La8Ni4Br7 (C2/m): calculated and measured properties

Volume. Calculations give 27.75 Å³/atom with DFT (r2SCAN). In the lab it is 27.15 Å³/atom (293 K, diffraction).